Computed values

selenate jarosite RbFe<sub>3</sub>(SeO<sub>4</sub>)<sub>2</sub>(OH)<sub>6</sub> by r2SCAN+U -> volume 11.0 Å³/atom [lab value: volume 10.84 Å³/atom (100 K, diffraction)]
Er(SeO<sub>3</sub>)Cl (space group Pnma) by r2SCAN meta-GGA -> m<sub>e</sub>* along b 1.7 m0, m<sub>e</sub>*[100] 9.4 m0, electron effective mass along c 10 m0
platinum ditelluride (PtTe<sub>2</sub>) (space group P6<sub>3</sub>mc) by r2SCAN+rVV10 -> Fermi-level density of states 0.30 per eV per atom
CaTiIr<sub>2</sub> (space group P4/mmm) by r2SCAN meta-GGA -> Fermi-level density of states 0.35 per eV per atom
Zr<sub>2</sub>InSb<sub>2</sub> (space group P4/mbm) by r2SCAN meta-GGA -> bare plasma frequency ω<sub>pl</sub> 2.50 eV, root mean square (RMS) electron velocity on the Fermi surface 3.33 ×10⁵ m/s, interconnect figure of merit ρλ 27.6 ×10⁻¹⁶ Ω m², minimum plasma energy ħω_p 2.32 eV, ω<sub>p</sub>,max 2.82 eV, resistivity scaling figure of merit ρλ for the best axis 20.7 ×10⁻¹⁶ Ω m²
YAg<sub>3</sub>S<sub>3</sub> (space group R-3) by r2SCAN meta-GGA -> C15 1.8 GPa
Sr<sub>6</sub>Au<sub>2</sub>Ga (space group Fmmm) by r2SCAN+rVV10 -> mean Bader atomic volume of strontium 29.0 Å³, mean Bader atomic volume of gold 49.8 Å³, mean Bader atomic volume of gallium 48.4 Å³
Ca2CuAuSb2 (space group Pm) by r2SCAN meta-GGA -> resistivity × MFP, worst axis 854 ×10⁻¹⁶ Ω m²
Cu<sub>2</sub>AgZn<sub>2</sub> (space group P4/mbm) by r2SCAN meta-GGA -> σ<sub>abs</sub>/V for a small spherical nanoparticle in water at λ = 400–700 nm 17 μm²/μm³, σ<sub>abs</sub>/V for a small spherical nanoparticle in water at λ = 700–1350 nm 3.4 μm²/μm³
hexagonal DyPt2In (space group P6_3/mmc, #194) by r2SCAN meta-GGA -> formation energy per atom -1.10 eV/atom
SrHoCuS3 (space group Cmcm) by r2SCAN shifted to the HSE06 gap -> n<sub>∞</sub> 2.41, optical permittivity ε<sub>opt</sub> 5.82, index of refraction n for 589 nm light 2.55, long-wavelength refractive-index anisotropy 0.079, Δn at 589 nm 0.089, lowest photon energy with direct absorption coefficient α<sub>dir</sub> ≥ 1 μm⁻¹ 2.93 eV
Y<sub>6</sub>MgFe<sub>2</sub> (space group Immm) by r2SCAN meta-GGA -> Fermi-level density of states 0.98 per eV per atom
ErCuPb (space group P6<sub>3</sub>mc) by r2SCAN meta-GGA -> EFG V<sub>zz</sub> (Cu) -0.31 ×10²¹ V/m², copper electric field gradient (EFG) asymmetry parameter 0.00, size of the Cu NMR quadrupolar coupling C<sub>Q</sub> 1.64 MHz, highest nuclear quadrupole resonance frequency of copper 0.819 MHz, EFG V<sub>zz</sub> (Pb) 14.7 ×10²¹ V/m², lead electric field gradient (EFG) asymmetry parameter 0.00
Sr<sub>2</sub>InSnO<sub>6</sub> (space group P2<sub>1</sub>/c) by r2SCAN meta-GGA -> Sn 5p electron count per atom (filled states) 0.9, occupied Sn 5p band center relative to the Fermi level -3.23 eV, O 2p electron count per atom (filled states) 5.1, occupied O 2p band center relative to the Fermi level -1.43 eV
Ba<sub>2</sub>Pt(OH)<sub>8</sub> (space group Pbca) by r2SCAN meta-GGA -> Ba 5p electron count per atom (filled states) 5.9, Ba 5p-band center vs. VBM (occupied states) -11.08 eV, Pt 5d electron count per atom (filled states) 7.7, Pt 5d-band center vs. VBM (occupied states) -3.27 eV, O 2p electron count per atom (filled states) 5.1, O 2p-band center vs. VBM (occupied states) -3.40 eV
MnRu<sub>5</sub>Si<sub>4</sub> (space group P4/mmm) by r2SCAN meta-GGA -> volume 12.6 Å³/atom